formula, symmetry, system, measured, functional, remark, result
InGaN2, "Pc, no. 7", "As-for-N substitution (site 3 of 4), substitution level 1/16", "In0.5Ga0.5N (alloy, wurtzite, P63mc): band gap = 1.75 eV (film, 295 K, optical absorption)", DD-RSH-CAM, -, computed width of the largest electronic gap close to E_F 1.178 eV; computed occupied-unoccupied gap 1.178 eV
V3CoNi2, "P4/mmm, no. 123", "(110) surface, 7.1 Å slab", -, r²SCAN+rVV10, -, surface formation energy 3.26 J/m2
Rb2MnF5, "P4/mmm, no. 123", -, -, CHGNet 0.3.0 (machine-learned potential), not the ground state, average volume per atom 20.1 Å^3/atom
Sr6SeTe5, "C2/m, no. 12", "I-for-Te substitution (site 1 of 3), substitution level 1/15", -, AM05, doubtful: it includes the strain energy of another functional's geometry, ΔE_sub 0.50 eV
Cs2CaCl2I2, "I4/mmm, no. 139", "(100) surface, 10.8 Å slab", -, HSE03, -, electron affinity χ 1.42 eV
Mg3Sc2SiO8, Cm, "neutral Mg-on-Sc antisite (site 1 of 2), 28-atom cell", -, N12, -, total spin moment m_s of the cell 1 Bohr magnetons; largest atomic spin magnetic moment 0.495 Bohr magnetons
Pb4GeSe5, "I4, no. 79", -, -, r2SCAN, -, hole conductivity effective mass (directional harmonic mean) 0.230 m0
Sc3RuPt2, "P4/mmm, no. 123", -, -, r²SCAN+SOC, -, formation energy from the elements -1.13 eV per atom
hexagonal CsVCl3, P63/mmc, "(11-20) surface, 14.4 Å film", -, HSEsol, not the ground state; doubtful: it includes the strain energy of another functional's geometry, surface formation energy 0.16 J/m2
Ge2SeTe, "Pmc2_1, no. 26", "2D sheet, 2-layer stack", -, HSE12, doubtful, electron affinity χ 3.38 eV
NbW3Se5Te3, "Cm, no. 8", "neutral missing Te atom (site 3 of 3), calculated in a cell of 24 atoms", -, HSE06, -, density of states within about 0.4 eV of the Fermi energy 0.285 states/eV per atom
LiBa3Ru2O9, "P-3m1, no. 164", "neutral Li interstitial, calculated in a cell of 30 atoms", -, HSE06, -, density of states within about 0.4 eV of the Fermi energy 0.325 states/eV per atom
Hf5ZrN4O6, "Cm, no. 8", "neutral missing Hf atom (site 3 of 5), 32 atoms per supercell, pure elements as reference", -, r²SCAN+D3(BJ)-ATM, -, E_f 14.13 eV
CaPtZnAl2, I4mm, "(100) surface, 10.3 Å film", -, LDA, -, density of states within about 0.2 eV of the Fermi energy 0.572 states/eV per atom
Ca2Pd2Bi, "P4/mbm, no. 127", "(100) surface, 11.6 Å slab", -, LDA (VWN), doubtful: it includes the strain energy of another functional's geometry, surface formation energy 0.97 J/m2
Ga2AlInSe6, Cm, -, -, r²SCAN+D3(BJ), -, average volume per atom 24.2 Å^3/atom
GeSi5, "Cc, no. 9", "P-for-Si substitution (site 3 of 5), substitution level 1/60", -, r2SCAN, -, mean dopant-site bond length (CN = 4) 2.347 angstrom; relative change in mean atomic volume -0.379 %
Nb2O5, P-1, -, Nb2O5 (C2/c): volume = 11.91 Å³/atom (diffraction), r2SCAN, -, average volume per atom 14.0 Å^3/atom
Y2Sc3, I4/mmm, -, -, PBEsol, without LO-TO splitting, highest Γ-point phonon frequency 194 1/cm
Sc2Ni3Si, "P6_3/mmc, no. 194", "(10-10) surface, 12.8 Å slab", -, SOGGA, -, WF 3.57 eV
Ti5Se4, "I4/m, no. 87", "Li-for-Ti substitution (12-fold site), 4% Li substitution", -, HSE06, -, density of states within about 0.4 eV of the Fermi energy 0.495 states/eV per atom
MgCu2O3, "Pmmn, no. 59", "Na-for-Cu substitution, 12.5% Na substitution", -, LDA, -, density of states within about 0.4 eV of the Fermi energy 0.359 states/eV per atom
TaNbWMo, "P4mm, no. 99", "(110) surface, 4.5 Å slab", -, LDA, -, WF 4.77 eV
CrFe2Pt9, "P4/mmm, no. 123", -, -, PBEsol, -, density of states within about 0.4 eV of the Fermi energy 1.128 states/eV per atom; spin polarization near E_F -8.95 %; largest atomic spin magnetic moment 3.319 Bohr magnetons